Experiment gives unstrained WMoS4 (alloy, P63/mmc) a smallest direct gap of 1.85 eV (photoluminescence).
Q: What does PBE+D3(BJ) give for WMoS₄ (P6̄m2) ((0001)-plane biaxial strain: +1.5%, cell clamped out of plane)?
A: The calculated direct band gap is 1.381 eV.

Q: What does LDA give for FeNiB2 (Pmn21) (+0.75% uniaxial strain along [100]) (remark: doubtful)?
A: The electronic DOS in a window of about ±0.2 eV centered on the Fermi energy is 0.352 states/eV per atom.

Q: What does PBE give for Nb3N5 (Cmcm) (+3.6% uniaxial strain along [100])?
A: The V/N is 13 A^3/atom.

Task: estimate the PBEsol result for cubic germanium telluride (Fm3̄m) ((001)-plane biaxial strain: +3%, cell clamped out of plane).
Answer: average in-plane stress (tensile positive) 4.218 GPa

Task: estimate the SevenNet-0 (machine-learned potential) result for HfTi2Nb2N5 (R3m) (-1% uniaxial strain along [11-20]).
Answer: V/N 11 A^3/atom

Q: What does LDA give for WMoTe₄ (P6̄m2) (-1% equibiaxial strain in (0001))?
A: The energy relative to the unstrained structure is 2.732 meV atom⁻¹ and the average in-plane stress (tensile positive) is -1.773 GPa.

Q: What does PET-OMat-S (machine-learned potential) give for manganese telluride (P6₃/mmc) (+0.75% shear, axes [0001] and [11̄00]) (remark: doubtful: it relaxed to a cell whose proportions differ from the given one's by over 8%)?
A: The energy relative to the unstrained structure is 0.116 meV atom⁻¹ and the σ_shear is 0.184 GPa.

Q: What does PBEsol give for SnSi₄Ge₅ (R3m)?
A: The electronic DOS in a window of about ±0.2 eV centered on the Fermi energy is 0.074 states/eV per atom.

Experiment gives unstrained ZnS (phase not stated) a hole mass of 0.59 m_e.
Task: estimate the PBE result for 8H-zinc sulfide (-3% equibiaxial strain in (0001)).
Answer: harmonic mean of the directional hole effective masses 0.429 mₑ, energy relative to the unstrained structure 18.57 meV atom⁻¹ and average in-plane stress (tensile positive) -4.809 GPa

Task: estimate the PBE result for L12 AuAg₃ (Pm3̄m).
Answer: V/N 18 A^3/atom

Experimentally, LiNbO3 (R3c) has a static permittivity of 28 (single crystal, along polar axis).
Q: What does PBE give for lithium niobate (R3m)?
A: The static εr is 24.

As measured, BaSnO3 (cubic perovskite, Pm-3m) at ambient pressure has a smallest direct gap of 3.57 eV (single crystal, 300 K, STEM-EELS).
Q: What does r2SCAN0 give for barium stannate (Pm3̄m) (under 8 GPa)?
A: The calculated direct band gap is 4.871 eV.

Task: estimate the PBEsol result for InGaNAs (R3m).
Answer: formation energy 0.2 eV atom⁻¹

Task: estimate the PET-OMat-S (machine-learned potential) result for La2Ag4PbGa (R-3m).
Answer: V/N 24 A^3/atom

Q: What does WC give for Pb₂SSe (P4/nmm) (relaxed from P4/nmm) (remark: doubtful: it includes the strain energy of another functional's geometry)?
A: The formation energy is -0.5 eV atom⁻¹.

Q: What does r²SCAN give for Mg₂Cd₆S₃Se₅ (Cm) (-1% equibiaxial strain in (001))?
A: The unit cell dimension a is 28.23 Å, the lattice parameter b is 4.204 Å, the unit-cell edge length c is 7.424 Å, the density is 4.727 g/cm³, the mean nearest-neighbour distance is 2.548 Å and the min. S–1NN distance is 2.432 Å.

Q: What does r²SCAN give for In₂BN₃ (P3m1)?
A: The density is 6.288 g/cm³, the mean nearest-neighbour distance is 1.858 Å, the unit cell dimension a is 3.266 Å, the unit-cell edge length c is 16.15 Å and the average of the 4 shortest interatomic distances from the In site is 2.105 Å.

Task: estimate the PBE+SOC result for palladium.
Answer: electronic DOS in a window of about ±0.2 eV centered on the Fermi energy 2.170 states/eV per atom and mean magnitude of the group velocity on the Fermi surface 2.714 10⁵ m/s

Q: What does PBEsol give for Al₂GaNAs₂ (P3m1) (in the Al₂GaNP₂ lattice)?
A: The calculated energy band gap is 0.0 eV.

Q: What does MS2 give for CuGe2Zn3O6 (P4mm) (at 3 GPa) (remark: doubtful)?
A: The electronic DOS in a window of about ±0.4 eV centered on the Fermi energy is 0.144 states/eV per atom.

Q: What does PBE give for La₂ScAlO₆ (P6̄m2)?
A: The V/N is 15 A^3/atom.

In the lab, Cu (Fm-3m) shows a volume of 11.60 Å³/atom (diffraction).
Task: estimate the rVV10 result for Cu (Fm-3m).
Answer: V/N 12 A^3/atom

Task: estimate the PBE result for MoVTe₄ (P6̄m2).
Answer: magnetic moment per atom 0.2 μ_B/atom

Measurements on unstrained KTaO3 (Pm-3m) find a volume of 12.69 Å³/atom (298 K, diffraction).
Q: What does PBE give for potassium tantalate (Pm3̄m) (+1% equibiaxial strain in (001))?
A: The V/N is 13 A^3/atom.